Simulation summary

formula  system  functional  atomic volume [A^3/atom]  observed
beta-beryllium oxide  -1% biaxial strain parallel to (001)  PET-OMat-S (machine-learned potential)  7  unstrained BeO (P42/mnm): volume = 6.97 Å³/atom (diffraction)